Calculated properties

crystal & space group & system & method & result \\
\hline
Cs$_4$F$_9$H$_3$La$_2$Na$_2$ & Pm$\bar{3}$m, No. 221 & - & an estimate of Ce³⁺'s light (r²SCAN+U ΔSCF and a learned potential's force constants, scaled to measurement) & estimated photon energy of 5d → 4f emission from trivalent cerium 1.96 eV \\
Al$_3$Hf$_2$Mo & P6$_3$/mmc, No. 194 & - & DFT (r2SCAN) & mean formation energy of a set of vacancies 2.47 eV \\
Ru5ZnAl7 & I4mm & - & DFT (PBEsol) & bulk elastic modulus 183 GPa \\
HgIn$_3$Li$_3$S$_9$Zn$_2$ & Cm, No. 8 & - & hybrid DFT (HSE06) & theoretical E$_g$ 2.65 eV \\
Ge$_9$Si$_8$ & R$\bar{3}$m, No. 166 & - & hybrid DFT (HSE06) & ΔE$_f$ 0.05 eV atom⁻¹ \\
KMnO4 & Pnma & compare: mixture & RPBE against the same mixture relaxed again & ΔE$_{RPBE}$ vs. competing-phase mixture -276 meV atom⁻¹ \\
CaYPt2Sb2 & P-4m2 & - & DFT (r2SCAN) & volume per atom 24.0 Å^3/atom \\
BaBr$_4$Ca$_7$N$_4$ & R3m, No. 160 & - & DFT (r2SCAN) & electronic part of the relative permittivity at the r²SCAN level 4.62 \\
InSe & C2/m, No. 12 & - & HSE06 with spin-orbit coupling & difference between the direct and fundamental band gaps (HSE06+SOC) 0.01 eV; E$_g$(HSE06) − E$_g$(HSE06+SOC) 0.01 eV \\
BaLiSb & P6$_3$/mmc, No. 194 & - & DFT (r2SCAN) & shear modulus of elasticity 25 GPa; elastic modulus (E) 60 GPa \\
K3Au & C2/m & - & r²SCAN+rVV10 & volume per atom 46.2 Å^3/atom \\
Cu$_2$Nb$_2$O$_2$Rb$_3$Te$_6$Tl & P2$_1$, No. 4 & point defect Sb$_{Te}$ & the study of a defect (r²SCAN, against HSE06's band edges, with one trapped carrier's self-interaction removed) & dopant E$_{form}$ (mid-gap Fermi level) 1.33 eV \\
Ag3Fe3Ga2Se8 & P-4 & - & DFT (r2SCAN) & shear modulus of elasticity 17 GPa; elastic modulus (E) 46 GPa \\
Heusler Co$_2$GeMn (110) surface & - & - & DFT (r2SCAN) & work function φ 4.63 eV \\
ZnGe2I6 & Fdd2 & - & hybrid DFT (HSE06) & theoretical min. direct gap 3.05 eV \\
Au$_2$GeO$_4$Zn (112) surface & I$\bar{4}$2d, No. 122 & - & DFT (r2SCAN) & surface energy 0.78 J/m2 \\
CsGaSTe & Cc, No. 9 & - & DFT (r2SCAN) & volume per atom 37.4 Å^3/atom \\
Zn3BeO4 & Pmn21 & - & hybrid DFT (HSE06) & volume per atom 10.4 Å^3/atom \\
F$_6$RbTa (11$\bar{2}$0) surface & R$\bar{3}$, No. 148 & - & DFT (r2SCAN) & surface energy 0.12 J/m2 \\
MoPt2-type Pt$_2$V (110) surface & Immm, No. 71 & - & DFT (r2SCAN) & work function φ 5.01 eV \\
K3ZnW2O9 & P21/c & - & r²SCAN+U & D$_{calc}$ 4.08 g cm⁻³; energy above the convex hull of competing phases 135 meV atom⁻¹ \\
CuAl2-type NiZr$_2$ (110) surface & - & NSP calculation & DFT (r2SCAN) & surface energy 2.01 J/m2 \\
CdSe$_4$Zn$_3$ & I$\bar{4}$2m, No. 121 & - & r²SCAN+rVV10 & D$_{calc}$ 5.45 g cm⁻³; energy above the convex hull of competing phases 7 meV atom⁻¹; E$_{coh}$ 2.94 eV atom⁻¹ \\
CuMgTeSe3O10 & P1 & - & r²SCAN+U+rVV10 & ΔE$_f$ -1.20 eV atom⁻¹ \\
Cs2NaLi4SbTe2 & I4/mmm & (001) surface & r²SCAN+rVV10 & IE (semilocal DFT) 1.33 eV; electron affinity E$_{ea}$ calculated with a semilocal XC functional -0.21 eV \\
RbInO2 & R-3m & (0001) surface & DFT (r2SCAN) & surface energy 0.66 J/m2 \\
C$_2$Sc$_3$Ti & R$\bar{3}$m, No. 166 & isolated O impurity & DFT (r2SCAN) & ΔH$_{sol}$(O on C site) -7.01 eV; C-site substitutional solution enthalpy of O at solute saturation -0.16 eV; volume change per O atom substituting for C -5.9 Å^3 \\
Mn$_3$Si & I4/mmm, No. 139 & - & r²SCANh & magnetic moment per atom 0.75 Bohr magnetons per atom \\
Au$_2$Hf$_3$N$_2$ (0001) surface & R$\bar{3}$m, No. 166 & - & DFT (r2SCAN) & surface energy 1.08 J/m2 \\
GaPaPt$_2$ & Pnma, No. 62 & NSP calculation & DFT (r2SCAN) & ΔE$_f$ -0.94 eV atom⁻¹ \\
LiMg2AlO4 & Pmc21 & (010) surface & DFT (r2SCAN) & surface energy 1.50 J/m2 \\
Ti3Cu2ZnGa6 & P4/mmm & - & r²SCAN+rVV10 & volume per atom 14.3 Å^3/atom \\